Ga4P2NAs [Pm] by PBE => volume per atom 18.9 Å^3/atom
cubic SrF2 [Fm-3m] by PET-MAD-S 1.6+D3(BJ) (machine-learned potential) => volume per atom 16.1 Å^3/atom [experimental value: volume = 15.54 Å³/atom (diffraction)]
Nb2CN [No. 38] by PET-MAD-S 1.6 (machine-learned potential) => volume per atom 11.2 Å^3/atom
MnCoS2 [No. 166] by PET-OMat-S (machine-learned potential) => volume per atom 14.8 Å^3/atom